{"formula": "SrCd", "sg": "Pm-3m", "case": "+2.25% shear strain between [001] and [110]", "xc": "SevenNet-0 (machine-learned potential)", "strain energy [meV per atom]": 0.604, "τ [GPa]": 0.253}
{"formula": "cubic Laves phase LaPt2", "xc": "LDA+SOC", "remark": "doubtful: it includes the strain energy of another functional's geometry", "formation energy per atom [eV per atom]": -1.06}
{"formula": "TiMoN2", "sg": "Imm2, #44", "xc": "WC", "theoretical energy band gap [eV]": 0.00}
{"formula": "cubic zirconium nitride", "case": "shear strain of +1.5% between the [110] and [001] directions", "measured": "ZrN (Fm-3m): plasma energy 7.66 eV (film, 295 K, Drude-Lorentz fit to published optical spectra)", "xc": "PBE", "near-Fermi-level density of states (DOS, window half-width ≈ 0.2 eV) [states/eV per atom]": 0.340, "mean carrier speed at the Fermi energy [10⁵ m/s]": 9.923, "directionally averaged bare plasma frequency [eV]": 8.667, "⟨ρλ⟩ (orientational average) [10⁻¹⁶ Ω m²]": 6.709, "strain energy [meV per atom]": 1.023, "τ [GPa]": 1.816}